formula & symmetry & system & observed & functional & remark & result \\
\hline
Ge1 Mg3 O8 Si1 Zn1 & P3m1 & - & - & LDA & - & computed widest gap near the Fermi level 3.407 eV; computed gap between filled and empty levels 3.407 eV \\
Lu2 Mg1 S4 & I4_1/amd & - & - & PBE+D3 & - & computed widest gap near the Fermi level 1.716 eV; computed gap between filled and empty levels 1.716 eV \\
Cd2 Mg1 S2 Se1 & Cm & P substituting for S (PS) (next to 3 Cd and 1 Mg), -2.4% biaxial strain in the (11-20) plane (indexed on the ordered cell), 1 in 8 & - & PBEsol & doubtful: the moment doesn't fit the electron count, so bands are partly filled on this k-mesh & computed widest gap near the Fermi level 0.930 eV; computed gap between filled and empty levels 0.000 eV \\
M-GdNbO4 & - & - & optical gap = 4.93 eV (from a fit that allows for excitons, at an unstated temperature, by diffuse reflectance, on a powder) & PBE & - & computed widest gap near the Fermi level 3.233 eV; computed gap between filled and empty levels 3.233 eV \\
orthorhombic Sb2Se3 & Pnma & neutral Sb vacancy (VSb) (6-fold site), 40 atoms/cell & undoped Sb2Se3 (Pnma): band gap = 1.18 eV (298 K) & PBE+D3 & - & computed widest gap near the Fermi level 0.730 eV; computed gap between filled and empty levels 0.000 eV \\
Ca1 F4 Mg1 & P4/mmm & Na substituting for Ca (NaCa), 1 in every 4 substituted & - & PBE & - & computed widest gap near the Fermi level 6.171 eV; computed gap between filled and empty levels 0.000 eV \\
Al1 As2 Ga1 & R3m & neutral Al vacancy (VAl) (site 1 of 2), 32 atoms/cell & - & PBE+D3(BJ) & - & computed widest gap near the Fermi level 0.471 eV; computed gap between filled and empty levels 0.000 eV \\
Cd1 Mg1 S4 Zn2 & P3m1 & +1.5% biaxial strain in the (0001) plane & - & LDA & - & computed widest gap near the Fermi level 1.435 eV; computed gap between filled and empty levels 1.435 eV \\
Cu1 O2 Rb3 & P2_1/c & neutral O vacancy (VO) (7-fold site), 24 atoms/cell & - & HSE06 & - & computed widest gap near the Fermi level 1.819 eV; computed gap between filled and empty levels 1.819 eV \\
O3 Pb2 Zn1 & P4mm & In substituting for Pb (InPb) (site 3 of 4), 12.5% In substitution & - & LDA & - & computed widest gap near the Fermi level 1.066 eV; computed gap between filled and empty levels 0.000 eV \\
Al1 In1 O3 & R32 & - & - & HSE06@PBE & - & computed widest gap near the Fermi level 3.904 eV; computed gap between filled and empty levels 3.904 eV \\
Br1 H1 Sr1 & P4/nmm & S substituting for Br (SBr), 1 in every 16 substituted & - & HSE06+D3(BJ) & - & computed widest gap near the Fermi level 3.040 eV; computed gap between filled and empty levels 1.684 eV; net spin moment of the cell 1 μB; largest spin moment on one atom 0.452 μB \\